Simulation summary

We ran EV93 on Co6Li2CdSi3 (space group Cmmm, #65) (same cell size and shape as Co6Zn2CdSi3) and found that its spin polarisation of the electronic states near the Fermi level is -9.82 % and its highest spin moment of any atom is 0.196 μ_B.
We ran DD-r2SCANH on C10H2F2O2S2 (space group C2/c) and found that its calculated bandgap is 2.90 eV.
We ran PBEsol+DMFT on B2 CoGa (space group Pm-3m, #221) (uniaxial [001] strain of +3.6%, laterally clamped) and found that its calculated bandgap is 0.00 eV.
When AlGaTa2O8 (space group Cm, #8) is calculated with DFT (r2SCAN), the formation energy from the elements is -2.97 eV atom⁻¹.
When Hf2SnS5Se (space group P3m1, #156) (biaxial ε∥ = -3%, (0001) plane) is calculated with TASK, the calculated bandgap is 0.85 eV.
When LiFePb2O6 (space group I4/m, #87) is calculated with MACE-MPA-0 (machine-learned potential), the cell volume per atom is 11.9 Å^3/atom.
We ran mBEEF on Zr5Mn4Ru (space group P4/mmm, #123) and found that its calculated bandgap is 0.00 eV.
Measurements on LaNiO3 (R-3c) find a band gap of 0 eV (a metal, no gap). When LaNiO3 (space group Imma, #74) is calculated with hybrid DFT (HSE06), the calculated bandgap is 0.00 eV.